At the r²SCAN+SOC level, LaY3Ag2 (P4/mmm) (+3.6% strain along [110], no Poisson relaxation) shows a density of states within about 0.2 eV of the Fermi energy of 1.073 states/eV per atom, a ΔE vs. the undeformed cell of 8.772 meV atom⁻¹ and a longitudinal stress in uniaxial tension (+) or compression (−) of 2.670 GPa. According to r²SCAN, RbDyO2 (R-3m) has a volume of 17.1 Å3/atom. In the lab, RbDyO2 (R-3m) shows a volume of 16.96 Å³/atom (diffraction). At the r²SCAN level, La2BiAs (P4/mmm) (at 1 GPa) shows an a-axis length of 4.528 angstrom, a unit-cell parameter c of 6.409 angstrom, a crystal density of 7.097 g cm⁻³, a ⟨d_NN⟩ of 3.202 angstrom, a shortest As nearest-neighbour distance of 3.202 angstrom and a longest As bond length in the first coordination shell of 3.204 angstrom. At the HSE06 level, AlSiO3 (P-31m) (+1.5% biaxial strain in the (0001) plane) shows a strain component in the direction normal to (0001) of -0.882 %.